DFT results

NiCuSi (space group F-43m) by PET-OMat-S (machine-learned potential) => volume 13.3 Å³/atom
RuIrSi<sub>4</sub> (space group R-3m) by PET-OMat-S (machine-learned potential) (remark: doubtful: it relaxed to a cell whose proportions differ from the given one's by over 8%) => volume 15.5 Å³/atom
Cs<sub>2</sub>H<sub>4</sub>AsPO<sub>8</sub> (space group Pm) by GGA-PBE => volume 16.1 Å³/atom
SnSi9Ge2 (space group Fmm2) by r²SCAN => volume 22.8 Å³/atom
Au<sub>3</sub>Cd<sub>2</sub> (space group C2/m) by PET-OMat-S (machine-learned potential) => volume 19.1 Å³/atom
Tl<sub>3</sub>InS<sub>4</sub> (space group I422) by vdW-DF => volume 30.0 Å³/atom
KCo2In9 (space group P6/mmm) by r²SCAN+rVV10 => volume 23.1 Å³/atom; vs expt.: volume = 23.63 Å³/atom (293 K, diffraction)
In<sub>2</sub>Sb<sub>2</sub>STe<sub>5</sub> (space group P1) by PBE+D3(BJ) => volume 30.0 Å³/atom